Computed values

SnInPdBa (#160) was studied in DFT-r2SCAN, where its volume per atom equals 30 Å³ per atom.

Within HISS, GaAg6 (#12) is found to have a volume per atom of 17 Å³ per atom.

Within DFT-PBEsol, Ge2Si (#189) is found to have a volume per atom of 17 Å³ per atom.

Within DFT-PBEsol, Sr2GeO4 (strontium orthogermanate) (#40) (-1% biaxial strain in the (010) plane) is found to have a volume per atom of 15 Å³ per atom.

Within DFT-PBEsol, In2Al5As7 (R3m) is found to have a volume per atom of 24 Å³ per atom.

Within DFT-HSE06, CuSn2Sb (R3m) is found to have a volume per atom of 24 Å³ per atom.

Within rVV10, NiGe (nickel germanide) (#129) (-3% biaxial strain in the (110) plane) is found to have a volume per atom of 13 Å³ per atom. As measured, unstrained NiGe (Pnma) has a volume of 13.40 Å³/atom (diffraction).

Within DFT-r2SCAN, FeCaOS (#4) (+2.4% biaxial strain in the (100) plane) is found to have a volume per atom of 18 Å³ per atom. Experimentally, unstrained FeCaOS (P63mc) has a volume of 17.29 Å³/atom (293 K, diffraction).

Within MACE-MPA-0 (machine-learned potential), SnZnSc2O6 (#146) (+2% uniaxial strain along [0001]) is found to have a volume per atom of 12 Å³ per atom.

Within r²SCAN+D3(BJ), SnSrK2S4 (#121) (-3% biaxial strain in the (001) plane) is found to have a volume per atom of 25 Å³ per atom.

Within MACE-MPA-0+D3(BJ) (machine-learned potential), MgCaAsCl (#166) is found to have a volume per atom of 25 Å³ per atom.

Within DFT-r2SCAN, Pd4Se (#114) (-2% biaxial strain in the (001) plane) is found to have a volume per atom of 16 Å³ per atom.